Calculated properties

orthorhombic FeB (iron monoboride) in Cmcm | r2SCAN | net spin moment 0.9 μ_B/atom [measured: FeB (beta-FeB type, Pnma): saturation moment per atom 0.55 μB (4 K, magnetometry)]
fluorite CdF2 in Fm-3m, (111) surface, 15.9 Å film | HSE06@PBE | calculated band-gap energy 5.0 eV [measured: bulk CdF2 (Fm-3m): optical gap 8.0 eV (reflection spectroscopy)]
monoclinic ordered Mg₀.₂Zn₀.₈O in Cm | LDA | calculated largest eigenvalue gap in the neighborhood of the Fermi level 1.082 eV | calculated E_gap (HOMO-LUMO) 1.082 eV [measured: Mg0.2Zn0.8O (wurtzite, P63mc): band gap 3.58 eV (film, 300 K, UV-Vis transmittance and reflectance)]
HfTiO4 in C2, (100) surface, 4.9 Å film | HSEsol | calculated E_g (direct) 5.560 eV